Formula; Space group; System; Functional; Remark; Result; measured
ordered Sn0.2Ge0.8S0.4Se0.6; No. 160; +1% biaxial strain in the (10-10) plane; DFT (LDA); -; "unit-cell parameter a 3.872 angstrom; length of lattice vector c 49.19 angstrom; density ρ 5.495 g/cm³; average nearest-neighbour interatomic distance 2.630 angstrom; minimum first-shell coordination distance d_min of Sn 2.696 angstrom; distance from Sn to its farthest first-shell neighbor 2.718 angstrom"; -
lithium niobite (LiNbO2); -; +3% biaxial strain in the (0001) plane, other dimensions held; DFT (r2SCAN); doubtful; me* 0.73 m_0; -
N-phase sodium niobate; -; -; HSE06@PBE; -; calculated electronic band gap 4.68 eV; NaNbO3 (Pbcm): band gap 3.4 eV (approximate typical value)
Hf2Pb2N3F3; No. 47; at 4 GPa; DFT (PBE); -; atomic volume 14.7 Å^3/atom; -
ordered Mg0.25Cd0.75S0.5Se0.5; No. 38; +2.4% biaxial strain in the (010) plane, other dimensions held; hybrid DFT (HSE06); -; calculated minimum direct band gap 2.039 eV; -
Cs2RbBiF6; Fm-3m; -; DFT (LDA); -; "density ρ 5.139 g/cm³; average nearest-neighbour interatomic distance 2.486 angstrom; unit-cell parameter a 9.552 angstrom; average distance from the Rb site to its 6 nearest neighbors 2.556 angstrom"; a = 9.72 Å (diffraction)
TaNbCN; P63mc; +1.6% biaxial strain in the (0001) plane; PET-OMat-S (machine-learned potential); -; "ΔE vs. the undeformed cell 8.977 meV atom⁻¹; half-trace of the in-plane stress tensor (compression negative) 7.791 GPa"; -
Bi2SbGaTe6; No. 8; -; DFT (LDA); doubtful; electronic density of states near the Fermi level (within about 0.2 eV) 0.161 states/eV per atom; -
cubic double perovskite Pb2ScSbO6; -; +1.5% biaxial strain in the (001) plane; DFT (PBEsol); -; atomic volume 13.5 Å^3/atom; -
HfPbS3; No. 62; -; DFT (PBEsol); doubtful: it includes the strain energy of another functional's geometry; formation energy per atom -1.17 eV per atom; -
wurtzite cadmium sulfide; No. 186; -; PBE0@PBE; -; calculated electronic band gap 2.83 eV; band gap 2.4 eV (295 K)
BiNa2SbO6; No. 146; -1% biaxial strain in the (0001) plane; SCAN; doubtful: the cell isn't fully relaxed; "hole eff. mass (directional harmonic avg.) 5.277 m_0; ΔE vs. the undeformed cell 2.468 meV atom⁻¹; half-trace of the in-plane stress tensor (compression negative) -2.656 GPa"; -
GaIn4AlSe6; -; two-dimensional crystal; DFT (PBEsol); doubtful; ionization potential (IP) 5.86 eV; -
ordered InTe0.5S0.5; No. 166; -; DFT (PBE); -; atomic volume 27.0 Å^3/atom; -
ordered Hg0.5Zn0.5S0.5Se0.5; No. 156; -0.5% biaxial strain in the (11-20) plane; DFT (PBEsol); -; "ΔE vs. the undeformed cell 0.379 meV atom⁻¹; half-trace of the in-plane stress tensor (compression negative) -0.455 GPa"; -
ordered Mg0.5Cd0.5Cl2; -; two-dimensional crystal; hybrid DFT (HSE06); -; ionization potential (IP) 8.87 eV; -
CrPCl; -; two-dimensional crystal; DFT (PBEsol); doubtful; electron affinity 5.40 eV; -
GaMnSe2Cl; No. 10; -; MACE-MPA-0 (machine-learned potential); not the ground state; atomic volume 23.6 Å^3/atom; -
rock-salt KBr; Fm-3m; -; DFT (LDA); -; atomic volume 32.0 Å^3/atom; volume 35.69 Å³/atom (diffraction)
ordered Mg0.5Zn0.5O; No. 166; +1% uniaxial strain along [11-20]; PBEsol+D3; -; atomic volume 9.5 Å^3/atom; -
ordered Ga0.875Al0.125P0.375As0.625; No. 8; +0.8% biaxial strain in the (001) plane; GFN1-xTB (tight binding); -; "ΔE vs. the undeformed cell 0.952 meV atom⁻¹; half-trace of the in-plane stress tensor (compression negative) 0.829 GPa"; -
wurtzite GaAs; P63mc; +1.2% biaxial strain in the (0001) plane; PBEsol0; -; calculated electronic band gap 1.54 eV; unstrained GaAs (F-43m): band gap 1.4 eV (300 K)
Pb2MnTaSi2; No. 12; -; DFT (PBEsol); -; average distance from the Ta site to its 10 nearest neighbors 2.826 angstrom; -
ZnIr4Zr; No. 216; -; SevenNet-l3i5 (machine-learned potential); -; "Hill shear modulus 49.78 GPa; Young's modulus (Voigt–Reuss–Hill average) 140.0 GPa; elastic tensor component C11 278.7 GPa; elastic tensor component C12 232.8 GPa; elastic tensor component C44 83.11 GPa"; -